Within DFT (PBE), Re2S3Se (P3m1) (remark: doubtful: it includes the strain energy of another functional's geometry) is found to have a formation energy of -0.24 eV/atom.
Within DFT (PBEsol), HgCdSeTe (R3m) (same cell size and shape as HgZnSeTe) is found to have a density of states within about 0.2 eV of the Fermi level of 0.435 states/eV per atom and a mean Fermi velocity of 6.199 10⁵ m/s.
Li4SrSe2I2 (P4/mmm) (-2% uniaxial strain along [110]) was studied in DFT (PBEsol), where its mean electron effective mass equals 0.54 m_e.
VReS3Te (P3m1) was studied in PBE+D3(BJ), where its formation energy equals -0.50 eV/atom.
HgCdSe2 (P6_3mc) (same cell size and shape as HgZnSe2) was studied in PBE+D3(BJ), where its calculated band gap equals 0.00 eV.
Within DFT (PBE), HfTiI8 (P2) (+1% uniaxial strain along [100]) (remark: doubtful) is found to have a mean electron effective mass of 2.33 m_e.
Within PBE+D4, Cs3Sb2I9 (P-3m1) is found to have a formation energy of -1.24 eV/atom.
Al7P6As (R3m) was studied in DFT-LDA, where its elastic constant C13 equals 44.60 GPa, its elastic constant C33 equals 170.3 GPa, its elastic constant C44 equals 42.63 GPa, its Poisson's ratio (Hill average) equals 0.264, its Vickers hardness (empirical estimate) equals 7.306 GPa and its longitudinal speed of sound in a polycrystal equals 7.587 km/s.
Within vdW-DF, PbSnTe2 (P4/mmm) (-0.75% uniaxial strain along [100]) (remark: without LO-TO splitting) is found to have a highest zone-center phonon frequency of 62 cm-1. Experiment gives unstrained Pb0.5Sn0.5Te (alloy, cubic rocksalt, Fm-3m) a highest zone-centre phonon of 29.04 cm⁻¹ (5 K, inelastic neutron scattering).
Within DFT (PBEsol), strontium manganite (Pm-3m) (same cell size and shape as SrVO3) is found to have a mean distance to the nearest neighbour of 2.066 Å and a mean distance from the Mn site to its 6 nearest neighbours of 1.908 Å.
IrWO5 (Amm2) was studied in vdW-DF, where its volume equals 13.7 Å³/atom.
Within HSE06@PBE, W2MoO9 (Cmmm) (+2.25% biaxial strain in the (001) plane) is found to have a calculated band gap of 1.80 eV.
Within r2SCAN+rVV10, brucite-type CdH2O2 (+4.5% strain applied along the [11-20] axis) is found to have a volume of 9.9 Å³/atom. In experiments on unstrained CdH2O2 (Cm), the volume is 9.85 Å³/atom (diffraction).
In4GaAs2Sb3 (Cm) was studied in DFT (PBEsol), where its density equals 5.638 g/cm³, its mean distance to the nearest neighbour equals 2.626 Å, its lattice constant a equals 14.67 Å, its lattice constant b equals 4.444 Å, its lattice constant c equals 10.86 Å and its β of the conventional cell equals 119.7 °.
HfCo3Al2 (P6/mmm) was studied in MACE-MPA-0 (machine-learned potential), where its volume equals 13.6 Å³/atom.
Ga4PAs2Sb (Amm2) (+2% uniaxial strain along [010]) was studied in DFT (PBE), where its lattice constant a equals 4.105 Å, its lattice constant b equals 8.393 Å, its lattice constant c equals 11.52 Å, its density equals 4.865 g/cm³, its mean distance to the nearest neighbour equals 2.477 Å and its shortest distance from Sb to its first shell of neighbours equals 2.593 Å.
Ge3Si3N8 (C2) was studied in PET-OMAD-S (machine-learned potential) (remark: without LO-TO splitting), where its highest zone-center phonon frequency equals 906 cm-1.
BeY3PS4 (P-43m) (-1.5% biaxial strain parallel to (001)) was studied in PBE0@PBE, where its calculated smallest direct gap equals 3.213 eV.
Within DFT (PBE), Pb2HfSnO6 (I4/m) is found to have a calculated band gap of 2.40 eV.
CrNbS4 (P-6m2) (4 GPa) was studied in rVV10 (remark: doubtful; without LO-TO splitting), where its highest zone-center phonon frequency equals 444 cm-1.
Within DFT (PBE), ScNbGe2 (Pmn2_1) (+0.75% biaxial strain parallel to (100)) is found to have a lattice constant a of 3.777 Å, a lattice constant b of 7.121 Å, a lattice constant c of 5.331 Å, a density of 6.557 g/cm³, a mean distance to the nearest neighbour of 2.648 Å and a shortest distance from Sc to its first shell of neighbours of 2.704 Å.
Within GW (G0W0@PBEsol), polar orthorhombic zirconium oxide is found to have a calculated smallest direct gap of 5.544 eV. When ZrO2 (monoclinic, P21/c) is measured, the smallest direct gap is 5.3 eV (electron energy loss spectroscopy).
Pb2TiSnO6 (I4mm) was studied in DFT (PBEsol), where its mean electron effective mass equals 0.32 m_e.
tetragonal zirconium oxysulfide (P4/nmm) (-1% strain applied along the [110] axis) was studied in DFT (PBEsol), where its lattice constant a equals 3.556 Å, its lattice constant c equals 6.347 Å, its density equals 5.765 g/cm³, its mean distance to the nearest neighbour equals 2.357 Å, its shortest distance from O to its first shell of neighbours equals 2.173 Å and its longest distance from O to its first shell of neighbours equals 2.173 Å. As measured, unstrained ZrOS (phase not stated) has a density of 4.87 g/cm³.
InGaP2 (P3m1) (-4.5% biaxial strain parallel to (0001)) was studied in DFT (PBEsol), where its energy relative to the unstrained cell equals 49.35 meV/atom and its mean in-plane stress, positive in tension equals -8.239 GPa.
Within DFT (PBE), NbCrN (P4/nmm) (-1.5% biaxial strain in the (001) plane) is found to have a density of states within about 0.2 eV of the Fermi level of 0.348 states/eV per atom, an energy relative to the unstrained cell of 11.47 meV/atom and a mean in-plane stress, positive in tension of -11.32 GPa.
Within MACE-MPA-0 (machine-learned potential), cubic BZO (Pm-3m) (P4mm symmetry prior to optimization) is found to have a formation energy of -3.38 eV/atom. Experimentally, BaZrO3 (Pm-3m) has a formation enthalpy of -1779.4 kJ/mol, or -3.6884 eV/atom.
Within SevenNet-l3i5+D3(BJ) (machine-learned potential), wurtzite gallium(III) arsenide (remark: without LO-TO splitting) is found to have a highest zone-center phonon frequency of 229 cm-1. Measurements on GaAs (P63mc) find a highest zone-centre phonon of 267 cm⁻¹ (nanostructure, Raman scattering at room temperature).
Al2PAs (R3m) (+1% biaxial strain parallel to (0001)) was studied in DFT (PBEsol), where its calculated smallest direct gap equals 2.034 eV.
Rb2GeSnIBr5 (Pmmm) was studied in LAK (remark: doubtful: it includes the strain energy of another functional's geometry), where its formation energy equals -1.29 eV/atom.
Within SevenNet-l3i5 (machine-learned potential), Ge2Bi2Te5 (Cm) is found to have a formation energy of -0.13 eV/atom. Experimentally, Ge2Bi2Te5 (P-3m1) has a formation enthalpy of -210 kJ/mol (powder, 298 K, EMF of concentration cells).
A sheet of GeAs2STe3 was studied in DFT (PBE) (remark: doubtful), where its electron affinity equals 4.60 eV.